Computed values

hybrid DFT (HSE06) run on ordered MgMnS₁.₅Te₀.₅ (R3m) finished: computed band gap = 1.8 eV
hybrid DFT (HSE06) run on Al₇Co₅ (Amm2), [100], [010] shear strain component = +1.5% finished: computed band gap = 0.0 eV
DFT (PBEsol) run on CuGa₂MnRu₄ (P4/mmm) finished: computed band gap = 0.0 eV
hybrid DFT (HSE06) run on BeCd₃S₄ (I-42m), +1% uniaxial deformation along [110] finished: computed band gap = 2.7 eV
hybrid DFT (HSE06) run on HgPbSn₂Te₄ (Imma), Imma chemical order, 62% hetero-pairs finished: computed band gap = 0.0 eV
hybrid DFT (HSE06) run on strontium gallate (SrGa₂O₄) (Pnma) finished: computed band gap = 4.6 eV [experimental value: SrGa2O4 (phase not stated): optical gap 4.7 eV (optical absorption)]
hybrid DFT (HSE06) run on CoNiSi₃V (R3m), +0.75% uniaxial deformation along [1-100] finished: computed band gap = 0.3 eV
WC run on Mo₅TaW₂ (P4₂/mmc) finished: computed band gap = 0.0 eV
GLLB-SC run on CCuNO (Cmcm), pressurized to 8 GPa finished: computed band gap = 2.5 eV
GW (G₀W₀@r2SCAN) run on C₄H₁₀F₄GeS₂ (P2₁/c), pressurized to 4.5 GPa finished: computed band gap = 7.5 eV
LMBJ run on beryllium selenide (BeSe) (P-3m1) finished: computed band gap = 3.8 eV [experimental value: BeSe (adamantine, F-43m): band gap 4.3 eV (300 K)]
DFT (r2SCAN) run on bismuth iridate (Bi₂Ir₂O₇) (Fd-3m), -1.6% uniaxial deformation along [111] finished: computed band gap = 0.0 eV [experimental value: unstrained Bi2Ir2O7 (Fd-3m): band gap 0 eV (a metal, no gap)]
LAK run on OPb₂Se (P4/nmm) finished: computed band gap = 1.5 eV
DD-RSH-CAM run on C₄HfSiZr₂ (P3m1), pressurized to 10 GPa finished: computed band gap = 1.2 eV
vdW-DF2 run on Cu2ZnPbTe4 (Aem2), on the lattice of Cu2ZnGeTe4 finished: computed band gap = 0.0 eV
LDA+U run on ordered CuAl₀.₂₅Ga₀.₇₅O₂ (P1) finished: computed band gap = 0.5 eV